Calculated properties

According to HSE06, Li2ThS3 [C2/m] has a calculated least direct gap of 3.39 eV.
According to r2SCAN+rVV10, Na2Te2 [P63/mmc] has a calculated least direct gap of 0.48 eV.
At the HSE06 level, KCuThS3 [Cmcm] shows a calculated least direct gap of 2.98 eV. As measured, KCuThS3 (Cmcm) has an optical gap of 2.95 eV (at an unstated temperature, by optical spectroscopy).
According to HSE06, Hg2GeTe4 [P212121] has a calculated least direct gap of 0.75 eV. When Hg2GeTe4 (I-4) is measured, the band gap is 0.4 eV (polycrystal, Goldsmid-Sharp estimate from the measured Seebeck maximum).
According to HSE06, MgSi7C7 [P3m1] has a calculated least direct gap of 3.88 eV, a density of 3.19 g/cm³ and an energy above competing phases of 36 meV/atom.
At the HSE06 level, BeGaBO4 [R-3] shows a calculated least direct gap of 6.28 eV.
According to r2SCANh, ordered ZnI2.5Cl0.5 [C2] has a calculated least direct gap of 2.95 eV, a calculated band gap with spin-orbit coupling of 2.66 eV, a density of 4.11 g/cm³ and an energy above competing phases of 11 meV/atom.
According to HSE06, NaBaBi [P-62m] has a calculated least direct gap of 0.90 eV.
At the HSE06 level, As2TeS2 [P21] shows a calculated least direct gap of 2.11 eV.
At the HSE06 level, Ag2Mg2CdTe4 [C2/m] shows a calculated least direct gap of 1.00 eV.
According to HSE06, ZnInSbTe [Pca21] has a calculated least direct gap of 1.14 eV.
According to HSE06, GeSi2N4 [P21/m] has a calculated least direct gap of 5.40 eV and a calculated band gap with spin-orbit coupling of 5.25 eV.
At the r2SCAN+U level, Ba2Fe2SiO7 [Cmm2] shows a calculated least direct gap of 2.86 eV.
At the r2SCANh level, AgAlSi2As4 [I-4] shows a calculated least direct gap of 1.58 eV, a calculated band gap with spin-orbit coupling of 1.50 eV, a density of 4.60 g/cm³ and an energy above competing phases of 47 meV/atom.
According to r2SCAN+rVV10, Cs2TlSb7 [P-1] has a calculated least direct gap of 0.85 eV.
At the HSE06 level, ordered Ga0.75Al0.25P [I-42m] shows a calculated least direct gap of 2.31 eV, a density of 3.66 g/cm³ and an energy above competing phases of 4 meV/atom.
According to HSE06, Ra3Sn2O5S2 [I4/mmm] has a calculated least direct gap of 1.32 eV.
According to HSE06, CsSbP2O7 [C2] has a calculated least direct gap of 5.86 eV and a calculated band gap with spin-orbit coupling of 5.76 eV.
At the HSE06 level, PmCu2BS4 [P3121] (remark: 4f levels left out) shows a calculated least direct gap of 2.01 eV.
According to r²SCAN, LaOS [Cmce] has a calculated least direct gap of 2.36 eV.
At the PBE0 level, LuSc3O6 [Ia-3] shows a calculated least direct gap of 6.27 eV, a calculated band gap with spin-orbit coupling of 6.25 eV, a density of 5.44 g/cm³ and an energy above competing phases of 20 meV/atom.
According to HSE06, KNaSi2 [I41/acd] has a calculated least direct gap of 1.53 eV.
At the HSE06 level, MgNb6O16 [P1] shows a calculated least direct gap of 3.79 eV.
At the HSE06 level, half-Heusler LuNiBi shows a calculated least direct gap of 0.74 eV.